At the GGA-PBEsol level, ordered CdSe0.5Te0.5 [P-4m2] shows a volume of 30.8 Å³/atom.
At the GFN1-xTB (tight binding) level, ordered Ga0.5Al0.5P [Cm] ((010) in-plane biaxial strain of +1%) shows a volume of 22.2 Å³/atom.
According to SevenNet-l3i5 (machine-learned potential), Sc2InN3 [C2/m] (C2/m order with 44% unlike pairs) has a volume of 12.1 Å³/atom.
At the PBE+SOC level, CuPt-ordered In2PAs [R3m] (+1% uniaxial strain along [0001]) shows a volume of 28.1 Å³/atom.
According to MACE-MPA-0 (machine-learned potential), SnPbLa2O6 [P4/mmm] (remark: without LO-TO splitting) has a highest zone-center phonon of 624 cm-1.
At the MACE-MPA-0 (machine-learned potential) level, CuMnLa [Imma] (remark: not the ground state) shows a volume of 18.9 Å³/atom.
At the PET-OMat-S (machine-learned potential) level, CuNi [Pm-3m] shows an energy relative to the CuPt type structure of 68.08 meV/atom.
At the GGA-PBE level, ordered Cu3CrO4Br0.5Cl0.5 [P4mm] shows a volume of 13.0 Å³/atom.
According to PET-OMat-S (machine-learned potential), wurtzite InSb has a volume of 36.5 Å³/atom. In experiments on InSb (F-43m), the volume is 34.12 Å³/atom (diffraction).
According to GGA-PBEsol, Au2AgSb [P-6m2] has a volume of 21.2 Å³/atom.
According to GGA-PBEsol, Ga3Cd5 [Pmmm] ((010) in-plane biaxial strain of +2%) has a longest distance from Ga to its first shell of neighbours of 3.404 Å and a strain normal to the (010) plane of -1.923 %.
According to r2SCAN+rVV10, PbSiN2 [P3m1] ((0001) in-plane biaxial strain of -1%) has a volume of 14.9 Å³/atom.
At the RPBE level, GaSr2SbO6 [Fm-3m] (+2% biaxial strain in (110), no Poisson relaxation) shows an energy relative to the unstrained cell of 9.369 meV/atom and a mean in-plane stress, positive in tension of 5.431 GPa.
According to PBE0@PBE, an isolated sheet of GeS has a calculated smallest direct gap of 3.317 eV.
At the rev-vdW-DF2 level, W2SeTe3 [P3m1] (-2.4% biaxial strain in the (0001) plane) shows a volume of 23.4 Å³/atom.
According to DFT-LDA, S [P3_221] (under uniaxial strain of +1.5% in the [1-100] direction) has a calculated smallest direct gap of 1.958 eV.